DFT results

[HSE06@PBE] SC16 AlAs, (001) surface plane, 13.9 Å thick: conduction band minimum below the vacuum level = 3.92 eV; vs experiment: AlAs (F-43m): electron affinity 3.5 eV (approximate value)
[r2SCAN+D3(BJ)] zinc-blende BSb, (110) surface plane, 7.4 Å thick: conduction band minimum below the vacuum level = 4.55 eV
[HSE06@PBE] β-Ga2O3, (100) surface plane, 5.9 Å thick: conduction band minimum below the vacuum level = 4.18 eV; vs experiment: electron affinity 4 eV (single crystal, (100) face, photoemission spectroscopy)
[r2SCAN meta-GGA] Mg1 S2 in No. 166, (11-20) surface plane, 3.9 Å thick: conduction band minimum below the vacuum level = 3.74 eV
[DFT-LDA] ZrSnS4 in C2/m, sheet, 1 layer: conduction band minimum below the vacuum level = 6.45 eV
[DFT (PBEsol)] rock-salt BaS in Fm-3m, (110) surface, 15.7 Å film: conduction band minimum below the vacuum level = 2.26 eV; vs experiment: BaS (cubic, Fm-3m): electron affinity 0.84 eV (800 K)
[DFT (PBEsol)] wurtzite MgO in No. 186, (10-10) surface plane, 8.6 Å thick: conduction band minimum below the vacuum level = 2.63 eV; vs experiment: MgO (Fm-3m): electron affinity 1 eV
[revPBE+D3(BJ)] diamond-cubic Ge in Fd-3m, (001) surface, 4.3 Å film, hydrogen-capped: conduction band minimum below the vacuum level = 3.01 eV